Simulation summary

(110)-oriented zinc blende InP surface, d$_{slab}$ = 12.5 Å by HSE06@PBE => calculated smallest direct gap 1.775 eV [experimental value: bulk InP (F-43m): band gap 1.35 eV (300 K)]
(001)-oriented rock salt NSc surface, d$_{slab}$ = 9.0 Å by DFT (PBE) (remark: doubtful: the gap is so narrow that the bands may be crossed or inverted) => calculated smallest direct gap 0.076 eV [experimental value: bulk NSc (rock-salt, Fm-3m): smallest direct gap 2.1 eV]
HfZrO4 [I41/a], (110) surface, 3.6 Å film by DFT-LDA => calculated smallest direct gap 3.688 eV
(010)-oriented MgP$_2$Si surface [Pna2$_1$], d$_{slab}$ = 12.1 Å by DFT (PBEsol) => calculated smallest direct gap 1.747 eV [experimental value: bulk MgP2Si (chalcopyrite, I-42d): band gap 2.34 eV (UV-vis-NIR transmittance)]
sellaite (F$_2$Mg) by rVV10 => calculated smallest direct gap 6.744 eV [experimental value: band gap 12.2 eV]
(100)-oriented CSi surface [C2/m], d$_{slab}$ = 19.9 Å by HSE06 hybrid DFT => calculated smallest direct gap 1.657 eV [experimental value: bulk CSi (cubic, F-43m): smallest direct gap 6.0 eV (300 K)]
indium antimonide (InSb), thin (110)-oriented layer, thickness: approx. 9 Å by SCAN => calculated smallest direct gap 0.740 eV
cubic BP by PBEsol+D3(BJ) => calculated smallest direct gap 3.414 eV [experimental value: BP (F-43m): smallest direct gap 4.25 eV (film, photo- and electroreflectance)]
MoSeTe [P6$_3$mc] by HSE06@PBE => calculated smallest direct gap 1.774 eV
ordered PbS$_{0.25}$Se$_{0.75}$ [P4/mmm] by HSE06 hybrid DFT => calculated smallest direct gap 0.651 eV
Cl$_2$LaN$_2$Nb [R3m], 2D sheet, 2-layer by optB88-vdW => calculated smallest direct gap 1.444 eV
silver copper chloride (AgCuCl$_2$) [P3m1], (11$\bar{2}$0) face, d$_{slab}$ = 7.9 Å by HSEsol => calculated smallest direct gap 2.866 eV